* Cs<sub>2</sub>ZrI<sub>6</sub> (cesium zirconium iodide) (Fm-3m), (001) biaxial strain, ε = +1.6%: PBE0@PBE calculated smallest direct gap 3.670 eV
* Zr<sub>2</sub>InS<sub>3</sub> (P-3m1): revPBE density of states within about 0.2 eV of the Fermi level 0.474 states/eV per atom
* InGaS<sub>2</sub> (Pm): r²SCAN+D3(BJ) mean electron effective mass 0.23 m_e
* manganese aluminum boride MAB phase (Cmmm): DFT-LDA net magnetic moment 0.04 μB/atom
* MgO (magnesium oxide) (Fm-3m): GW (G0W0 from PBE) calculated smallest direct gap 7.357 eV; vs measured: band gap 7.8 eV (direct)
* 2H-tungsten diselenide: r²SCAN0 calculated band gap 2.11 eV; vs measured: band gap 1.16 eV (single crystal, indirect, photocurrent spectroscopy)
* ScNiO<sub>3</sub> (R3): PET-OMat-S (machine-learned potential) lowest optical phonon at the zone centre (negative if imaginary) 163.3 cm⁻¹
* Fe<sub>8</sub>Co<sub>7</sub>Ni (P4/mmm): MEAM (force field) (remark: without LO-TO splitting) highest zone-center phonon frequency 286 cm-1
* wurtzite gallium arsenide, -2.4% uniaxial strain parallel to [1-100]: SevenNet-0 (machine-learned potential) lowest optical phonon at the zone centre (negative if imaginary) 65.01 cm⁻¹
* TaNbO<sub>5</sub> (P2/m), (010) biaxial strain, ε = -1%: GGA-PBEsol lattice constant a 6.132 Å, lattice constant b 3.795 Å, lattice constant c 7.257 Å, density 6.958 g/cm³, mean distance to the nearest neighbour 1.944 Å, shortest distance from Ta to its first shell of neighbours 1.920 Å
* IrAgO3 (Fd-3m): GGA-PBE density of states within about 0.4 eV of the Fermi level 0.669 states/eV per atom
* MnCo3 (Pm-3m): DFT-LDA (remark: not the ground state; doubtful) density of states within about 0.2 eV of the Fermi level 1.932 states/eV per atom, mean Fermi velocity 2.211 10⁵ m/s
* PtNiGeSi (Pmc2<sub>1</sub>), +2.25% shear deformation between [001] and [100]: MACE-MPA-0 (machine-learned potential) energy relative to the unstrained cell 1.779 meV/atom, shear stress 1.745 GPa
* SiC (silicon carbide) (P3m1), pressure: 2 GPa: r2SCAN meta-GGA calculated band gap 0.00 eV; vs measured: SiC (hexagonal, P63mc) at ambient pressure: band gap 2.86 eV (single crystal)
* LaYMn<sub>2</sub>O<sub>6</sub> (P-3m1): GGA-PBEsol formation energy -2.61 eV/atom
* Sn<sub>2</sub>SiGeO<sub>8</sub> (Pmmm), -0.5% uniaxial strain parallel to [100]: r²SCAN+D3(BJ) hole mass (harmonic mean over directions) 1.744 m_e
* antiperovskite Ca<sub>3</sub>PbO (Pm-3m), pressure: 1 GPa: PBE0 calculated smallest direct gap 1.107 eV
* face-centered cubic gold: GGA-PBE (remark: doubtful) mean distance to the nearest neighbour 2.952 Å, mean distance from the Au site to its 12 nearest neighbours 2.952 Å
* HfNb<sub>3</sub>N<sub>4</sub> (Pmm2), under biaxial strain of +1.5% in the (010) plane, other dimensions fixed: DFT-LDA density of states within about 0.2 eV of the Fermi level 0.357 states/eV per atom
* SnGe3SSe3 (Pm), at 4 GPa: GW (G0W0 from PBE) calculated band gap 0.43 eV
* Cd5Zn2SSe6 (R3m): MACE-MPA-0 (machine-learned potential) volume 27.7 Å³/atom
* Mg<sub>3</sub>Hg<sub>3</sub>Zn<sub>2</sub>S<sub>8</sub> (C2/m): r2SCAN meta-GGA hole mass (harmonic mean over directions) 0.630 m_e
* wurtzite SiGe (P63mc): DFT-LDA bulk modulus 82 GPa
* Zr<sub>3</sub>Se<sub>2</sub>S<sub>4</sub> (P-1), (001) biaxial strain, ε = +1%: PBE+D3(BJ) hole mass (harmonic mean over directions) 0.529 m_e, energy relative to the unstrained cell 1.736 meV/atom, mean in-plane stress, positive in tension 1.437 GPa
* KLaTiNbO6 (F-43m), +0.8% uniaxial strain along [111]: PET-MAD-S 1.6 (machine-learned potential) volume 12.5 Å³/atom
* SnC<sub>3</sub> (P-4m2): GGA-PBE elastic constant C33 473.6 GPa, elastic constant C44 124.3 GPa, Poisson's ratio (Hill average) 0.237, Vickers hardness (empirical estimate) 18.97 GPa, longitudinal speed of sound in a polycrystal 7.685 km/s, transverse speed of sound in a polycrystal 4.511 km/s
* La<sub>4</sub>Se<sub>3</sub> (R-3m): PET-OMat-S (machine-learned potential) shear modulus (Hill average) 20.73 GPa, Young's modulus (Hill average) 54.44 GPa, elastic constant C11 77.71 GPa, elastic constant C12 23.10 GPa, elastic constant C13 41.20 GPa, elastic constant C33 72.26 GPa
* GaVS<sub>2</sub>Se<sub>2</sub> (Pm): PBE+D3(BJ) density of states within about 0.2 eV of the Fermi level 0.476 states/eV per atom, spin polarisation near the Fermi level 17.39 %, largest spin moment on one atom 0.332 μB
* FeInO<sub>3</sub> (R32), pressure: 4 GPa: CHGNet 0.3.0 (machine-learned potential) volume 11.6 Å³/atom; vs measured: FeInO3 (P63/mmc) at ambient pressure: volume 11.67 Å³/atom (296 K, diffraction)
* 1T-titanium diselenide, under biaxial strain of -2.4% in the (0001) plane, other dimensions fixed: PBE+D3(BJ) (remark: without LO-TO splitting) highest zone-center phonon frequency 330 cm-1
* MoSeTe (P-6m2), +3.6% shear strain between [11-20] and [1-100]: rev-vdW-DF2 mean distance to the nearest neighbour 2.629 Å, shortest distance from Mo to its first shell of neighbours 2.550 Å, longest distance from Mo to its first shell of neighbours 2.729 Å
* MoZrS<sub>4</sub>, 2D slab: GGA-PBEsol work function 5.57 eV